Formula, Symmetry, Functional, Remark, Result, lab value
Li2SeO4·H2O, "P21, no. 4", r2SCAN+rVV10, -, theoretical direct band gap 5.05 eV, -
Mn2CrI6, C2/m, r2SCAN+rVV10, -, largest atom-resolved magnetic moment 4.53 μB; magnetization 0.00 T; energy of the lowest non-ferromagnetic order relative to the ferromagnetic state -7 meV per magnetic atom, -
NiRhO(AsO4), "C2/c, no. 15", r2SCAN+U, -, E_f -1.23 eV/atom, -
TmIr3B3, "P63/m, no. 176", PBE, -, volume 12.9 Å³ per atom, -
NiMn2O4Br, "P4/nmm, no. 129", PBE, -, E_f -1.15 eV/atom, -
FeNbBr8, "Cmcm, no. 63", r2SCAN+rVV10, -, E_f -0.86 eV/atom, -
BAsO3, Pc, r²SCAN, -, crystallographic density Dx 3.08 g/cm3; E_compound − E_competing phases 52 meV per atom; cohesive energy (E_coh) 5.37 eV/atom, -
Tl2Hg3Te4, "C2/c, no. 15", HSE06, -, theoretical Eg 1.50 eV, optical gap 0.9 eV (at an unstated temperature)
Cs2ZrF6, Fm-3m, r²SCAN, -, E_f -3.66 eV/atom, -
HoO(OH), "R3m, no. 160", HSE06, 4f levels left out, theoretical direct band gap 6.61 eV, -
SiO2, "P4122, no. 91", r²SCAN, -, crystallographic density Dx 2.31 g/cm3; cohesive energy (E_coh) 6.45 eV/atom, "SiO2 (amorphous, fused quartz fiber): density 2.2 g/cm³; SiO2 (α-quartz, P3121): cohesive energy 1857 kJ/mol (298 K, atomisation enthalpy at 25 °C)"
ThSnI, "P4/nmm, no. 129", r²SCAN, -, E_f -0.73 eV/atom, -